DFT results

With DFT (LDA), we obtain for FeCo2S4 (space group C2/m) a magnetic moment of 0.1 μB per atom.
Calculations on FeIr2 (space group P2_1/m) with DFT (r2SCAN) yield a magnetic moment of 0.0 μB per atom.
With TM, we obtain for Cs2FeF6 (space group P-3m1) (↑↓↑↓ spin stacking of (10-11) planes) a magnetic moment of 0.0 μB per atom.
With hybrid DFT (HSE06), we obtain for Cr3HfCN3 (space group P4/mmm) a magnetic moment of 1.1 μB per atom.
With DFT (LDA), we obtain for Nb3CoFe2 (space group P4/mmm) a magnetic moment of 0.5 μB per atom.
Calculations on CrCoF6 (space group R-3) with DFT (r2SCAN) yield a magnetic moment of 0.1 μB per atom.
With DFT (r2SCAN), we obtain for Mn4ZrFe5 (space group P4/mmm) (under 6 GPa pressure) a magnetic moment of 1.5 μB per atom.
With BLYP, we obtain for MgFeSn (space group P4/nmm) (AFM ↑↓↑↓) a magnetic moment of 0.0 μB per atom.
Calculations on Cs2MoBr5I (space group I4mm) (-0.75% biaxial strain parallel to (001)) with hybrid DFT (HSE06) yield a magnetic moment of 0.2 μB per atom.
With DFT (r2SCAN), we obtain for Sc3Mn2PtGe3 (space group Amm2) (↑↓↑↓ spin stacking of (010) planes) a magnetic moment of 0.0 μB per atom.
As measured, MnFe2Sn (P63/mmc) has a saturation moment per atom of 1.468 μB (polycrystal, 10 K). With OFR2, we obtain for MnFe2Sn (space group P4/mmm) a magnetic moment of 0.3 μB per atom.
Calculations on Cr3Ir13 (space group Amm2) with MVS yield a magnetic moment of 0.3 μB per atom.
Calculations on VIn3O6 (space group R3) (↑↓↑↓ spin stacking of (10-11) planes) with hybrid DFT (HSE06) yield a magnetic moment of 0.0 μB per atom.
Calculations on MnGe3SSe3 (space group Cm) with PBEsol+U (remark: not the ground state) yield a magnetic moment of 0.6 μB per atom.
With DFT-PBEsol, we obtain for CrAs2 (space group Pnn2) (under 10 GPa pressure) a magnetic moment of 0.0 μB per atom.
With DFT (r2SCAN), we obtain for MnFe3Pt12 (space group Im-3m) (remark: not the ground state) a magnetic moment of 1.2 μB per atom.
Calculations on VCo2 (space group Immm) with BEEF-vdW yield a magnetic moment of 0.5 μB per atom.
Calculations on MnC18N5H16O4 (space group P-1) (+4.5% uniaxial deformation along [001]) with hybrid DFT (HSE06) yield a magnetic moment of 0.1 μB per atom.
With DFT (LDA), we obtain for CrMn2Co (space group Fm-3m) (+1.6% biaxial strain in the (110) plane) (remark: doubtful) a magnetic moment of 1.2 μB per atom.
With WC, we obtain for Fe3Ir (space group P4/mmm) ((001) biaxial strain, ε_∥ = +3.6%, ε_⊥ = 0) a magnetic moment of 2.2 μB per atom.
Calculations on RuCo2NiAl4 (space group P4/mmm) (-1.2% biaxial strain in the (100) plane) with DFT-PBEsol yield a magnetic moment of 0.0 μB per atom.
When unstrained MnFeCoGa (F-43m) is measured, the saturation moment per atom is 0.8025 μB (5 K, SQUID magnetometry). Calculations on quaternary Heusler MnFeCoGa (space group F-43m) (+1.5% biaxial strain in the (001) plane) with PBEsol+SOC yield a magnetic moment of 0.8 μB per atom.
Calculations on TaCo (space group Pm-3m) with hybrid DFT (HSE06) (remark: not the ground state) yield a magnetic moment of 1.0 μB per atom.
With DFT (r2SCAN), we obtain for Ti2Ag3 (space group Cmcm) a magnetic moment of 0.5 μB per atom.
Calculations on EuRh2 (space group Fd-3m) (-1.2% biaxial strain in the (001) plane) with PBEsol+SOC yield a magnetic moment of 2.1 μB per atom.
With rSCAN, we obtain for SrCuTeO6 (space group P-31m) a magnetic moment of 0.1 μB per atom.
Calculations on LaMnO3 (space group R-3) with DFT-PBEsol (remark: not the ground state) yield a magnetic moment of 0.2 μB per atom.
With BEEF-vdW, we obtain for ZrCrPt6 (space group P4/mmm) a magnetic moment of 0.4 μB per atom.
Calculations on FePd2Au (space group P4/mmm) (++− spin pattern) with DFT (LDA) yield a magnetic moment of 0.3 μB per atom.
With DFT (LDA), we obtain for CrIBr2 (space group C2) (↑↓↑↓ spin stacking of (100) planes) a magnetic moment of 0.0 μB per atom.
With SCAN+rVV10, we obtain for FeNiTi2O6 (space group R3) a magnetic moment of 0.6 μB per atom.
Calculations on C4H12CuN2O4 (space group P21/c) (at 2 GPa) with r2SCAN+D3(BJ) yield a magnetic moment of 0.0 μB per atom.